First-principles data

compound & symmetry & system & functional & remark & result & experiment \\
\hline
zinc-blende AlP & F-43m & - & LAK & - & volume 20.8 Å3/atom & - \\
wurtzite silicon carbide & - & initial structure: wurtzite & DFT-LDA & doubtful: it includes the strain energy of another functional's geometry & energy relative to the Pmma phase -752.4 meV per atom & - \\
Al$_3$GaO$_6$ & R3, rhombohedral & - & HSEsol & - & calculated band-gap energy 6.64 eV & Al3GaO6 (alloy, R-3c): band gap = 7.88 eV (film, XPS energy-loss onset) \\
HgSe$_2$Te$_2$Zn$_3$ & Pmm2, orthorhombic & - & DFT (PBEsol) & - & volume 26.5 Å3/atom & - \\
AgCoOS & R3m, rhombohedral & - & MACE-MPA-0 (machine-learned potential) & - & lowest q = 0 optical phonon frequency ν$_{opt}$ (minus sign if imaginary) 47.19 1/cm & - \\
O$_8$SiSn$_3$ & Cmmm, orthorhombic & external pressure of 20 GPa & DFT-LDA & - & volume 10.1 Å3/atom & - \\
La$_3$NbO$_{14}$TaY$_3$ & P1, triclinic & (001) biaxial strain, ε = +1.6% & SCAN & doubtful & conduction-band effective mass 1.76 m₀ & - \\
CInNbY & P6$_3$mc, hexagonal & - & SevenNet-0 (machine-learned potential) & - & Voigt–Reuss–Hill shear modulus 36.29 GPa; isotropic Young's modulus in the Voigt–Reuss–Hill (VRH) scheme 97.86 GPa; elastic stiffness coefficient c$_{11}$ 144.2 GPa; elastic stiffness coefficient c$_{12}$ 70.25 GPa; elastic stiffness coefficient c$_{13}$ 92.21 GPa; elastic stiffness coefficient c$_{33}$ 189.6 GPa & - \\
EuHgO2 & P6322 & - & PBE+U & - & a 6.511 Å; lattice constant c 12.51 Å & - \\
O$_6$Si$_2$Zr & C222, orthorhombic & - & DFT (PBEsol) & - & volume 17.1 Å3/atom & - \\
calcium iodide & P4$_2$/mnm, tetragonal & - & DFT (r2SCAN) & - & melting point 794.6 K & CaI2 (P-3m1): melting point = 1056 K (CRC Handbook value) \\
CdF$_4$Zn & Cmmm, orthorhombic & - & PET-OMat-S (machine-learned potential) & - & volume 14.1 Å3/atom & - \\
Hf3ZrTi2N6 & Pm & - & DFT (PBE) & - & formation energy from the elements -1.73 eV atom⁻¹ & - \\
CdCrMgO$_4$ & Imma, orthorhombic & - & PBE+U & - & a 6.094 Å; unit cell dimension b 6.158 Å; lattice constant c 9.058 Å & - \\
Co$_2$Mn$_3$NiPb$_6$ & Cmmm, orthorhombic & - & DFT (PBEsol) & - & ρ 11.69 g/cm^3; avg. NN distance r$_{NN}$ 2.677 Å; a 5.443 Å; unit cell dimension b 9.286 Å; lattice constant c 8.904 Å; average distance from the Pb site to its 6 nearest neighbors 2.713 Å & - \\
AuIInN & R3m, rhombohedral & - & rev-vdW-DF2 & - & calculated band-gap energy 0.00 eV & - \\